DFT results

Within PET-MAD-S 1.6 (machine-learned potential), AuTe2Tl in I-4m2, tetragonal is found to have a heat of formation of -0.03 eV per atom. As measured, Pt2Si (I4/mmm) has a formation enthalpy of -190 kJ/mol (298.15 K, calorimetry). Pt2Si in Pnma was studied in PET-OMat-S (machine-learned potential), where its heat of formation equals -0.63 eV per atom. In the lab, CuTi (P4/nmm) shows a formation enthalpy of -22.2 kJ/mol (powder, calorimetry). CuTi in P-6m2, hexagonal was studied in DFT (PBEsol), where its heat of formation equals 0.10 eV per atom. Within PET-MAD-S 1.6 (machine-learned potential), AgCu2Sn in F-43m, cubic is found to have a heat of formation of 0.17 eV per atom. AsAu2BiO8 in C2, monoclinic was studied in PBEsol+D3(BJ) (remark: doubtful: it includes the strain energy of another functional's geometry), where its heat of formation equals -0.47 eV per atom. Within SevenNet-0 (machine-learned potential), AgAl4PtRu2 in R-3m, rhombohedral is found to have a heat of formation of -0.62 eV per atom. Within DFT (PBEsol), BIn3N4 in P3m1, trigonal is found to have a heat of formation of 0.16 eV per atom. Within PET-OMat-S (machine-learned potential), CN3V4 in Pm-3m, cubic is found to have a heat of formation of -0.89 eV per atom. lanthanum niobate in Cmmm, orthorhombic was studied in DFT (PBE), where its heat of formation equals -2.90 eV per atom. K3Ta2NbS9 in P4/mmm was studied in r2SCAN+D3(BJ)-ATM, where its heat of formation equals -1.25 eV per atom. Within revPBE+D3(BJ), AsIn4P2Sb in R3m, rhombohedral (remark: doubtful: it includes the strain energy of another functional's geometry) is found to have a heat of formation of -0.05 eV per atom. Ga3AlP2As2 in Cm was studied in SevenNet-0 (machine-learned potential), where its heat of formation equals -0.43 eV per atom. Ru2Co in P-62m was studied in PET-OMat-S (machine-learned potential), where its heat of formation equals 0.10 eV per atom. Ge2SiZr in P3m1, trigonal was studied in PET-OMat-S (machine-learned potential), where its heat of formation equals -0.10 eV per atom. perovskite-type CErRh3 was studied in DFT (PBEsol) (remark: doubtful: the run may have ended in a false, metastable or unconverged electronic or spin state), where its heat of formation equals -0.38 eV per atom. When Cd2Na (γ) is measured, the formation enthalpy is -35 kJ/mol, or -0.121 eV/atom. Within SevenNet-l3i5 (machine-learned potential), Cd2Na in Fd-3m, cubic is found to have a heat of formation of -0.15 eV per atom. A sheet of Bi2SeTe2 was studied in DFT (PBE), where its heat of formation equals -0.30 eV per atom. In experiments on FeS (α, iron-rich pyrrhotite), the formation enthalpy is -100 kJ/mol. Within r2SCAN meta-GGA, FeS in P63mc (remark: doubtful: it includes the strain energy of another functional's geometry) is found to have a heat of formation of -0.10 eV per atom. Within DFT (PBE), HfSi2Ti2 in I4/mmm, tetragonal is found to have a heat of formation of -0.61 eV per atom. Within r2SCAN meta-GGA, Ag2Au3In2Sn3 in Pm, monoclinic is found to have a heat of formation of -0.01 eV per atom. Within DFT (PBEsol), Hf3O10Ti2 in I4/mmm, tetragonal is found to have a heat of formation of -3.31 eV per atom. Within PBE+D3(BJ), GaLiSSe in P3m1, trigonal is found to have a heat of formation of -0.69 eV per atom. Within DFT (PBEsol), Al11Ga in Amm2, orthorhombic is found to have a heat of formation of 0.01 eV per atom. MoNTa in P4/nmm, tetragonal was studied in DFT (PBEsol), where its heat of formation equals -0.91 eV per atom.